First-principles data

We ran r2SCAN on orthorhombic Ta5NbMo6 (Immm) (-3% (100) biaxial strain) and found that its density of states within about 0.4 eV of the Fermi energy is 0.659 states/eV per atom, its strain energy is 34.39 meV per atom and its average in-plane stress (tensile positive) is -11.70 GPa.
When ScGaAl2O6 (P-3m1) is calculated with PBEsol, the softest optical mode frequency at q = 0 (negative if unstable) is 114.0 cm-1, the mean clamped-ion dielectric constant is 3.966, the long-wavelength refractive index n∞ averaged over polarisation directions is 1.992 and the birefringence (ne − no) is -0.095.
We ran r2SCAN on BaTiRuO6 (P-31m) (at 3 GPa) and found that its a is 5.250 Å, its lattice parameter c is 10.65 Å, its ρ_calc is 4.996 g/cc, its mean NN distance is 1.994 Å, its shortest Ru–X distance (X in the first shell) is 1.913 Å and its longest Ru bond length in the first coordination shell is 1.913 Å.
When trigonal RuCo6Ag3 (P3m1) (+2.4% uniaxial strain parallel to [1-100]) is calculated with HSE06, the total magnetic moment per atom is 1.43 Bohr magnetons per atom.
We ran r2SCAN on Cu4ScInAl2S4Se4 (C2) and found that its a is 7.860 Å, its cell parameter along the b axis is 11.15 Å, its lattice parameter c is 7.755 Å, its ρ_calc is 4.457 g/cc, its mean NN distance is 2.336 Å and its interaxial angle β in the conventional cell is 90.82 °.
We ran LDA on hexagonal Pd2Pb (P63/mmc) and found that its density of states within about 0.2 eV of the Fermi energy is 0.529 states/eV per atom.
We ran TPSS on orthorhombic LiNCO (Cmcm) and found that its calculated bandgap energy is 5.57 eV.
We ran rSCAN on tetragonal Sr2Ca2Sb2S (I4/mmm) and found that its formation energy from the elements is -1.56 eV/atom.
We ran HSE06 on tetragonal Ba3PbS4 (P4/mmm) and found that its calculated bandgap energy is 2.12 eV.
When rhombohedral Sb6TeO12 (R-3) is calculated with SevenNet-l3i5 (machine-learned potential), the V/N is 17.5 Å3/atom.
When cotunnite-type CdF2 (+1% (010) biaxial strain) is calculated with HSE06, the calculated bandgap energy is 4.94 eV. When unstrained CdF2 (Fm-3m) is measured, the band gap is 7.8 eV (an indirect gap, at an unstated temperature).
When hexagonal Hf3Rh2AuAl3 (P-62m) is calculated with r2SCAN, the V/N is 17.2 Å3/atom.
When monoclinic GeIBr2 (C2/m) (under 1 GPa) is calculated with DD-r2SCANH, the calculated bandgap energy is 3.99 eV.
When LaInS2 (R-3m) (+3% biaxial strain in the (0001) plane) is calculated with PBEsol, the conduction-band effective mass is 0.89 m0.
We ran r2SCAN on Mn6ZnSn (Pm) (at 8 GPa) and found that its density of states within about 0.2 eV of the Fermi energy is 0.727 states/eV per atom, its electron spin polarization in an energy window around EF is -3.48 % and its highest spin magnetic moment among all atomic sites is 3.788 μB.
When Pt7AlGe2 (I4/mmm) is calculated with PET-OMat-S (machine-learned potential), the K0 is 187 GPa.